Simulation summary

monoclinic As2 La1 (P2_1/m) | HSE06 | cell volume per atom 24.7 Å3/atom [experiment: As2 La1 (Cc): volume = 24.90 Å³/atom (295 K, diffraction)]
triclinic Hf1 S1 Se5 Ti1 Zr1 (P1) | PET-OMAD-S (machine-learned potential) (remark: doubtful: it includes the strain energy of another functional's geometry) | formation enthalpy -1.29 eV/atom